Task: estimate the r2SCAN result for InWN3 (Pmc21) (on the lattice of YWN3).
Answer: calculated direct gap E$_{g}$,dir 1.172 eV

Q: What does HSE06+D3 give for C$_{10}$H$_{9}$N$_{3}$ (P$\bar{1}$) (P = 1 GPa)?
A: The calculated direct gap E$_{g}$,dir is 3.612 eV and the directional harmonic mean hole mass ⟨1/m$_{h}$*⟩⁻¹ is 2.637 m0.

Task: estimate the evGW0@PBEsol result for SrSn$_{3}$Ti$_{4}$O$_{12}$ (Amm2) (P = 4 GPa).
Answer: calculated direct gap E$_{g}$,dir 3.182 eV

Task: estimate the SOGGA11-X result for SrSnN2O8 (C2/m).
Answer: calculated direct gap E$_{g}$,dir 7.020 eV

Task: estimate the GW (G0W0 from r2SCAN) result for GaBN$_{2}$ (P$\bar{6}$m2).
Answer: calculated direct gap E$_{g}$,dir 3.402 eV

Q: What does HSE06 give for Cs$_{6}$OSe$_{2}$ (P$\bar{3}$m1)?
A: The calculated direct gap E$_{g}$,dir is 2.843 eV and the directional harmonic mean hole mass ⟨1/m$_{h}$*⟩⁻¹ is 1.210 m0.

Q: What does r2SCAN give for SrAgTeF (P4/nmm)?
A: The calculated direct gap E$_{g}$,dir is 1.847 eV.

Q: What does HSE06 give for MgLiP (P4/nmm)?
A: The calculated direct gap E$_{g}$,dir is 1.745 eV, the Hill shear modulus is 49.75 GPa, the Hill-averaged Young's modulus is 117.9 GPa, the C11 is 155.6 GPa, the C12 is 7.55 GPa and the C13 is 28.70 GPa.

Q: What does r2SCAN give for ordered Mg$_{0.25}$Zn$_{0.75}$O (Pm)?
A: The calculated direct gap E$_{g}$,dir is 1.789 eV.
In the lab, Mg0.25Zn0.75O (alloy, P63mc) shows a band gap of 3.83 eV (film, optical absorption).

Task: estimate the HSE06 result for Al$_{6}$Si$_{5}$ (R$\bar{3}$c) (+2% [0001] uniaxial strain).
Answer: calculated direct gap E$_{g}$,dir 1.224 eV, directional harmonic mean hole mass ⟨1/m$_{h}$*⟩⁻¹ 0.346 m0, E$_{strained}$ − E$_{unstrained}$ 3.777 meV atom⁻¹ and σ (uniaxial, tension positive) 3.176 GPa

Task: estimate the r2SCAN result for Ca$_{2}$ZrPdO$_{6}$ (Fm$\bar{3}$m).
Answer: calculated direct gap E$_{g}$,dir 1.851 eV

Task: estimate the r2SCAN+D3(BJ) result for CsClF$_{2}$ (P6$_{3}$/mmc).
Answer: calculated direct gap E$_{g}$,dir 4.234 eV

Q: What does HSE12s give for Sr2UMgO6 (Fm-3m)?
A: The calculated direct gap E$_{g}$,dir is 4.637 eV.

Q: What does r2SCAN give for ordered ZnSiP$_{0.5}$SbAs$_{0.5}$ (C2) (+3% equibiaxial strain in (001))?
A: The calculated direct gap E$_{g}$,dir is 0.478 eV.

Task: estimate the HSE06+D3 result for GaSCl (P21/m).
Answer: calculated direct gap E$_{g}$,dir 4.324 eV and relative energy E$_{rel}$ (reference: R3m structure) 16.14 meV atom⁻¹

Q: What does PBEsol give for a freestanding sheet of indium(II) telluride (cell parameters taken from InSe)?
A: The calculated direct gap E$_{g}$,dir is 1.815 eV.

Task: estimate the PBEsol result for potassium gold(III) chloride (P2$_{1}$/c) (uniaxial strain ∥ [010]: +2.4%, transverse dimensions constant).
Answer: calculated direct gap E$_{g}$,dir 1.431 eV

Q: What does HSE12s give for stannite Ag$_{2}$ZnSiSe$_{4}$ (I$\bar{4}$2m)?
A: The calculated direct gap E$_{g}$,dir is 1.624 eV.

Q: What does HSE06 give for potassium cyanide (R3m)?
A: The calculated direct gap E$_{g}$,dir is 7.250 eV and the directional harmonic mean hole mass ⟨1/m$_{h}$*⟩⁻¹ is 3.756 m0.

Q: What does DD-r2SCANH give for C6Al2Cl10N2S4 (P-1) (+1% uniaxial strain along [001])?
A: The calculated direct gap E$_{g}$,dir is 2.534 eV.

Task: estimate the N12-SX result for C$_{10}$H$_{2}$Cl$_{2}$O$_{2}$S$_{2}$ (P2$_{1}$/c) (P = 2 GPa).
Answer: calculated direct gap E$_{g}$,dir 1.244 eV

Q: What does MS0 give for Ag$_{2}$ZnSiSe$_{2}$Te$_{2}$ (C2) (uniaxial strain ∥ [100]: +2%, transverse dimensions constant)?
A: The calculated direct gap E$_{g}$,dir is 0.605 eV.

Task: estimate the HSE06 result for GeSb$_{6}$S$_{10}$ (R$\bar{3}$m).
Answer: calculated direct gap E$_{g}$,dir 0.795 eV

Task: estimate the HSE06 result for magnesium germanium nitride (R$\bar{3}$m) (-0.5% [1$\bar{1}$00] uniaxial strain).
Answer: calculated direct gap E$_{g}$,dir 4.379 eV, E$_{strained}$ − E$_{unstrained}$ 0.321 meV atom⁻¹ and σ (uniaxial, tension positive) -2.213 GPa
In the lab, MgGeN2 (Pna21) shows a band gap of 4.28 eV (film, optical transmittance).

Task: estimate the HISS result for CuInTe2 (Pmn21) (-3% biaxial strain in the (001) plane).
Answer: calculated direct gap E$_{g}$,dir 0.727 eV, E$_{strained}$ − E$_{unstrained}$ 11.14 meV atom⁻¹ and average in-plane stress (tensile positive) -2.018 GPa
Experiment gives unstrained CuInTe2 (I-42d) a band gap of 1.06 eV.

Q: What does PBEsol give for ordered Mg$_{0.2}$Cd$_{0.8}$S$_{0.6}$Te$_{0.1}$Se$_{0.3}$ (Pm) (P = 4 GPa)?
A: The calculated direct gap E$_{g}$,dir is 0.788 eV.

Task: estimate the rev-vdW-DF2 result for Pb$_{5}$Se$_{2}$I$_{6}$ (C2/m).
Answer: calculated direct gap E$_{g}$,dir 1.590 eV

Q: What does HSE06 give for Mg$_{2}$Hg$_{3}$ZnS$_{6}$ (P3m1) (P = 2 GPa)?
A: The calculated direct gap E$_{g}$,dir is 1.551 eV and the directional harmonic mean hole mass ⟨1/m$_{h}$*⟩⁻¹ is 0.447 m0.

Q: What does DD-r2SCANH give for BaCa3O4 (Pm-3m) (on the lattice of SrCa3O4)?
A: The calculated direct gap E$_{g}$,dir is 4.504 eV.

Task: estimate the GW (G0W0 from r2SCAN) result for SiH8 (I-4m2).
Answer: calculated direct gap E$_{g}$,dir 11.59 eV

Task: estimate the HISS result for C$_{2}$H$_{6}$N$_{10}$S$_{2}$ (P$\bar{1}$).
Answer: calculated direct gap E$_{g}$,dir 3.741 eV

Task: estimate the HSE06 result for Sn$_{4}$SiCGe$_{4}$ (P1) ((001) in-plane biaxial strain of +1%, no out-of-plane cell relaxation).
Answer: calculated direct gap E$_{g}$,dir 0.223 eV